Experimentally, undoped Al2SiO5 (Pnma) has a band gap of 9.1 eV (single crystal, XPS valence edge plus core-level electron energy loss onset). With HSE06, we obtain for the point defect $\mathrm{N_{O}}$ (next to 1 Si) in sillimanite (Al$_2$SiO$_5$) (on 1 of 20 sublattice sites) a calculated largest E$_g$ near the Fermi energy of 3.355 eV, a calculated E$_{LUMO}$ − E$_{HOMO}$ of 3.345 eV, a total spin moment m$_s$ of the cell of 1 Bohr magnetons and a maximum local spin moment of 0.575 Bohr magnetons.